At the PET-MAD-S 1.6 (machine-learned potential) level, PtAuSn8 [C222] shows a shear modulus (Hill average) of 22.03 GPa, a Young's modulus (Hill average) of 58.19 GPa, a Poisson's ratio (Hill average) of 0.321, a longitudinal speed of sound in a polycrystal of 3.049 km/s, a transverse speed of sound in a polycrystal of 1.567 km/s and an elastic Debye temperature of 179.1 K.

According to PET-OMat-S+D3(BJ) (machine-learned potential), trigonal AlIn2Ga9N12 [P31m] has a shear modulus (Hill average) of 97.62 GPa, a Young's modulus (Hill average) of 245.3 GPa, a highest zone-centre vibration of the computed cell of 746.3 cm⁻¹, an energy of mixing from InGa3N4 and AlGa3N4 in the P3m1 structure of -9.403 meV/atom, a Poisson's ratio (Hill average) of 0.256 and a Vickers hardness (empirical estimate) of 14.74 GPa.

At the PET-OMat-S (machine-learned potential) level, cubic cobalt metal (Co) [Fm-3m] shows a shear modulus (Hill average) of 97.32 GPa, a Young's modulus (Hill average) of 244.9 GPa, an elastic constant C11 of 240.7 GPa, an elastic constant C12 of 132.7 GPa, an elastic constant C44 of 144.3 GPa and a Poisson's ratio (Hill average) of 0.258. In the lab, Co (Fm-3m) shows a Young's modulus of 199.7 GPa (β (fcc), 298 K), a C11 of 225 GPa (298 K), a C12 of 160 GPa (298 K), a C44 of 92 GPa (298 K) and a Poisson's ratio of 0.337 (β (fcc), 298 K). In the lab, Co (P63/mmc) shows a shear modulus of 76.532 GPa.

At the MACE-MPA-0 (machine-learned potential) level, tetragonal Nb2ZrTiO8 [I4/mmm] shows a shear modulus (Hill average) of 68.87 GPa, a Young's modulus (Hill average) of 189.5 GPa and a highest zone-centre vibration of the computed cell of 633.1 cm⁻¹.

At the MACE-MPA-0 (machine-learned potential) level, trigonal Ba2SrTi3O9 [P3m1] shows a shear modulus (Hill average) of 54.05 GPa, a Young's modulus (Hill average) of 139.7 GPa, a highest zone-centre vibration of the computed cell of 782.4 cm⁻¹, an energy of mixing from BaTiO3 and SrTiO3 in the R3m structure of 5.721 meV/atom, a Poisson's ratio (Hill average) of 0.292 and a longitudinal speed of sound in a polycrystal of 5.788 km/s.

At the PET-OMat-S (machine-learned potential) level, rhombohedral lithium metaniobate [R3c] shows a shear modulus (Hill average) of 53.75 GPa, a Young's modulus (Hill average) of 137.7 GPa, an elastic constant C11 of 181.7 GPa, an elastic constant C12 of 58.33 GPa, an elastic constant C13 of 64.76 GPa and an elastic constant C33 of 206.9 GPa. As measured, it has a shear modulus of 68 GPa, a Young's modulus of 170 GPa, a C11 of 201.25 GPa (single crystal, constant electric field, Brillouin scattering), a C12 of 54 GPa (single crystal, constant electric field), a C13 of 75 GPa (single crystal) and a C33 of 245 GPa (trigonal, single crystal, 298 K).

According to rigid-ion Morse (force field), trigonal Ba2SrZr3O9 [P-3m1] has a shear modulus (Hill average) of 102.6 GPa, a Young's modulus (Hill average) of 258.9 GPa, a highest zone-centre vibration of the computed cell of 929.5 cm⁻¹, an energy of mixing from BaZrO3 and SrZrO3 in the Pm-3m structure of 0.520 meV/atom, a Poisson's ratio (Hill average) of 0.261 and a longitudinal speed of sound in a polycrystal of 7.339 km/s.

According to PBE, monoclinic TaNbP2 [Cm] (remark: doubtful) has a shear modulus (Hill average) of 108.8 GPa, a Young's modulus (Hill average) of 275.4 GPa, a Poisson's ratio (Hill average) of 0.266, a longitudinal speed of sound in a polycrystal of 6.249 km/s, a transverse speed of sound in a polycrystal of 3.528 km/s and an elastic Debye temperature of 464.1 K.

At the PET-OMAD-S (machine-learned potential) level, cubic Nb6PtAu [Pm-3] shows a shear modulus (Hill average) of 67.10 GPa, a Young's modulus (Hill average) of 180.0 GPa, an energy of mixing from Nb3Au and Nb3Pt in the Pm-3n structure of 0.085 meV/atom, a Poisson's ratio (Hill average) of 0.341, a longitudinal speed of sound in a polycrystal of 4.911 km/s and a transverse speed of sound in a polycrystal of 2.413 km/s.

At the rigid-ion Morse (force field) level, triclinic SnGeSi2O8 [P-1] shows a shear modulus (Hill average) of 137.9 GPa, a Young's modulus (Hill average) of 354.2 GPa, a highest zone-centre vibration of the computed cell of 971.2 cm⁻¹ and an energy of mixing from GeSiO4 and SnSiO4 in the P21/c structure of 11.54 meV/atom.

At the Stillinger-Weber (force field) level, monoclinic Cd3ZnSeSTe2 [Cm] shows a shear modulus (Hill average) of 26.21 GPa, a Young's modulus (Hill average) of 67.62 GPa, a highest zone-centre vibration of the computed cell of 384.7 cm⁻¹, an energy of mixing from Cd3ZnSe2Te2 and Cd3ZnS2Te2 in the Cmm2 structure of 0.609 meV/atom, a Poisson's ratio (Hill average) of 0.290 and a longitudinal speed of sound in a polycrystal of 3.980 km/s.

At the CHGNet 0.3.0 (machine-learned potential) level, rhombohedral NiHfO3 [R-3] shows a shear modulus (Hill average) of 52.58 GPa, a Young's modulus (Hill average) of 139.8 GPa, an elastic constant C11 of 237.5 GPa, an elastic constant C12 of 124.2 GPa, an elastic constant C13 of 89.49 GPa and an elastic constant C33 of 172.8 GPa.